Calculated properties

orthorhombic AsGeMgP (I2<sub>1</sub>2<sub>1</sub>2<sub>1</sub>, No. 24) | HSE12 | calculated band-gap energy: 2.20 eV
monoclinic In<sub>2</sub>Se<sub>7</sub>TeZn<sub>5</sub> (Cm, No. 8) | DFT-PBEsol | V/N: 24.9 Å³ per atom
tetragonal AgRh<sub>3</sub>Sb<sub>4</sub>Sr<sub>2</sub> (P-4m2, No. 115) | DFT (r2SCAN) | E<sub>form</sub>: -0.69 eV per atom
trigonal Ni<sub>5</sub>Pt (P-3m1, No. 164), (10-10) surface, 8.9 Å thick film | DFT-PBEsol | total magnetic moment per atom: 0.61 μB/atom
MgCuZn2Se4 (I-42m) | r²SCAN+D3(BJ) | density of electronic states g(E) within roughly 0.2 eV on either side of the Fermi level: 0.657 states/eV per atom
YPdZn4 (F-43m), Ta substituting for Y, 1 in 4 | vdW-DF-cx | density of electronic states g(E) within roughly 0.4 eV on either side of the Fermi level: 0.443 states/eV per atom
cubic CdMg<sub>3</sub>Te<sub>4</sub> (Pm-3m, No. 221) | HISS | calculated band-gap energy: 0.00 eV; vs expt.: CdMg3Te4 (alloy, F-43m): band gap = 2.8 eV (film)
CuAu-ordered copper indium sulfide (P-4m2, No. 115), aluminum on the indium site (Al<sub>In</sub>), 1/8 substitution | DFT (LDA) (remark: doubtful: it includes the strain energy of another functional's geometry) | substitution energy E<sub>sub</sub>: -1.30 eV
orthorhombic Bi<sub>4</sub>HfNi<sub>4</sub>Zr<sub>2</sub> (Fmm2, No. 42), neutral bismuth-site vacancy (V<sub>Bi</sub>) (4-fold site), 33-atom supercell | mBEEF | calculated ε(lowest unoccupied) − ε(highest occupied): 0.000 eV
NiZn<sub>3</sub>Zr<sub>2</sub>, (10-10) slab, film thickness ~9 Å, plane indexed on the ordered lattice, Li replacing the outermost Zn atoms | DFT-PBEsol | mean NN distance: 2.623 Å | thickness between the outermost atoms: 7.850 Å | d<sub>NN</sub> between a substituted site and the rest of the film: 2.689 Å
SrSnO3 (Imma), W substituting for Sn, 1 in 6 | DFT (r2SCAN) (remark: doubtful: differences from other cells or methods may come from unequal k-meshes, smearings or other settings) | maximum local spin moment: 1.032 Bohr magnetons
Li3AlGa2O6 (Cm), (010) surface, 9.2 Å film | hybrid DFT (HSE06) | mean NN distance: 1.779 Å | distance between the top and bottom atomic planes of the slab: 8.235 Å | shortest nearest-neighbor distance: 1.690 Å
CrB-type YSi (Cmcm), (001) surface, 5.7 Å film | DFT-PBEsol | density of electronic states g(E) within roughly 0.2 eV on either side of the Fermi level: 1.159 states/eV per atom
La8P3NTe4 (R-3m), neutral La vacancy (next to 3 P and 3 Te), 32-atom cell | DFT (r2SCAN) | density of electronic states g(E) within roughly 0.4 eV on either side of the Fermi level: 0.348 states/eV per atom
cubic Co<sub>8</sub>N (Fm-3m, No. 225), oxygen on the nitrogen site (O<sub>N</sub>), 1/4 substitution | hybrid DFT (HSE06) | total magnetic moment per cell: 58.25 Bohr magnetons | maximum local spin moment: 2.098 Bohr magnetons
Hf5Mo5Ge6 (P321), Bi substituting for Ge (next to 2 Ge, 5 Hf and 4 Mo), 1 in 12 | SG4 (remark: doubtful: it includes the strain energy of another functional's geometry) | substitution energy E<sub>sub</sub>: 2.56 eV